First-principles data

Q: What does r2SCAN+rVV10 give for a freestanding sheet of monoclinic Ga₂SeTe (space group C2/m) (thickness of 2 layers)?
A: The ionization potential is 5.41 eV.

Q: What does PBEsol give for a (112̄0)-oriented surface of trigonal AlCu₂FeO₄ (space group P3̄m1) (7.0-Å-thick slab) (remark: doubtful)?
A: The surface energy is 1.24 J/m².

Q: What does MACE-MPA-0 (machine-learned potential) give for a neutral hafnium interstitial (Hfᵢ) in hexagonal AlC₃Hf₄ (space group P6₃/mmc) (48-atom supercell, referenced to the pure elements)?
A: The defect formation energy is 1.31 eV.

Q: What does vdW-DF3-opt2 give for tetragonal P₂RhRuSr (space group I4̄m2) (remark: doubtful: it includes the strain energy of another functional's geometry)?
A: The energy of formation is -0.97 eV per atom.

Q: What does HSE06 give for a (0001)-oriented surface of hexagonal MoPd₃Pt₃ (space group P6₃/m) (6.7-Å-thick slab) (remark: doubtful: it includes the strain energy of another functional's geometry)?
A: The surface energy is 1.75 J/m².

Q: What does PBEsol give for a neutral Mo vacancy in MoPd4 (space group R-3m) (35-atom cell)?
A: The density of states within about 0.4 eV of the Fermi level is 1.116 states/eV per atom.

Q: What does r2SCAN give for tetragonal ScTa₈ (space group I4/mmm)?
A: The density of states within about 0.4 eV of the Fermi level is 1.323 states/eV per atom.

Task: estimate the r2SCAN result for tin replacing antimony (SnSb) in tetragonal FrNa₂S₄Sb (space group I4̄2m) (1 in every 4 substituted).
Answer: net spin moment of the cell 1 μB and largest spin moment on one atom 0.171 μB

Q: What does r2SCAN+rVV10 give for trigonal BaCoO₈V₂ (space group P3̄)?
A: The net moment is 0.42 μB per atom.

Q: What does HISS give for MoAl2 (space group Cmcm)?
A: The theoretical band gap is 0.00 eV.
Experiment gives MoAl2 (phase not stated) a band gap of 0 eV (metallic, no gap).

Task: estimate the optB88-vdW result for Se substituting for Cu in Ca2CuO3 (space group Immm) (1 in 5).
Answer: density of states within about 0.4 eV of the Fermi level 0.118 states/eV per atom

Task: estimate the r2SCAN result for gallium replacing cobalt (GaCo) in tetragonal cobalt distannide (space group I4/mcm) (1 in every 8 substituted).
Answer: density of states within about 0.4 eV of the Fermi level 0.497 states/eV per atom

Q: What does LDA give for a (101)-oriented surface of tetragonal Ir₄NiW₅ (space group P4/mmm) (10.8-Å-thick slab)?
A: The density of states within about 0.2 eV of the Fermi level is 0.785 states/eV per atom.

Q: What does HSE03 give for a (100)-oriented surface of tetragonal Cs₂F₄V (space group I4/mmm) (10.6-Å-thick slab) (remark: not the ground state)?
A: The net moment is 0.43 μB per atom.

Q: What does r2SCAN+rVV10 give for a freestanding sheet of trigonal Hf₃S₂SeTe₃ (space group P31m) (thickness of 2 layers)?
A: The theoretical band gap is 0.16 eV.

Q: What does PBEsol give for a neutral I vacancy (next to 1 Mg and 2 V) in a sheet of MgVI4 (36-atom cell)?
A: The ionization potential is 4.16 eV.

Task: estimate the r2SCAN+D3(BJ) result for La substituting for Ti in ramsdellite TiO2 (space group Pnma) (1 in 8).
Answer: theoretical gap between filled and empty levels 1.144 eV

Q: What does r2SCAN give for Fe3Ir (space group Pmmn) (remark: doubtful: it relaxed to a cell whose proportions differ from the given one's by over 8%; without LO-TO splitting)?
A: The top optical phonon is 295 cm⁻¹.

Task: estimate the PBEsol result for orthorhombic CoFeNi (space group Pnma) (remark: without LO-TO splitting).
Answer: top optical phonon 295 cm⁻¹

Task: estimate the r2SCAN result for NaLaSe2 (space group R-3m).
Answer: volume 28.6 Å³ per atom

Task: estimate the HSE06 result for T-yttrium tantalate (space group I4₁/a).
Answer: energy of formation -3.42 eV per atom
In experiments on YTaO4 (M' monoclinic, P2/c), the formation enthalpy is -2067 kJ/mol (powder, 298 K, oxide melt solution calorimetry with literature oxide enthalpies).

Task: estimate the MACE-MPA-0 (machine-learned potential) result for trigonal Cd₃MgSe₃Te (space group P3m1).
Answer: bulk modulus 38 GPa

Q: What does PBEsol give for tetragonal AlCaZn₃ (space group I4mm)?
A: The volume is 18.7 Å³ per atom.

Task: estimate the HSE06 result for monoclinic SSeZn₂ (space group Pm).
Answer: theoretical widest gap near the Fermi level 2.595 eV and theoretical gap between filled and empty levels 2.595 eV

Q: What does HSEsol give for the (10-10) surface of Zr3CoAl3Sn2 (space group P-62m) (6.0 Å film) (remark: doubtful: it includes the strain energy of another functional's geometry)?
A: The surface energy is 1.34 J/m².

Q: What does HSE12s give for rhombohedral Ga₅Mg (space group R32)?
A: The density of states within about 0.4 eV of the Fermi level is 0.345 states/eV per atom.

Q: What does PBEsol give for a neutral Pt vacancy (site 4 of 4) in Pt8PdAl2 (space group P-1) (33-atom cell, from the pure elements)?
A: The defect formation energy is 1.48 eV.

Q: What does HSE06 give for a (112̄0)-oriented surface of rhombohedral BaCu₂Rh (space group R3̄m) (6.4-Å-thick slab)?
A: The density of states within about 0.2 eV of the Fermi level is 0.467 states/eV per atom.

Q: What does PBEsol give for orthorhombic In₂PPt₈ (space group Cmmm)?
A: The density of states within about 0.4 eV of the Fermi level is 0.456 states/eV per atom.

Task: estimate the PET-OMat-S (machine-learned potential) result for tetragonal Pd₂RhV₂ (space group I4/mmm) (remark: without LO-TO splitting).
Answer: top optical phonon 280 cm⁻¹

Q: What does WC give for Nb10CuRh (space group C2/m)?
A: The density of states within about 0.4 eV of the Fermi level is 0.974 states/eV per atom.

Q: What does r2SCAN+SOC give for a (001)-oriented surface of orthorhombic Al₈Ir₂Rh (space group Immm) (11.4-Å-thick slab)?
A: The work function is 4.66 eV.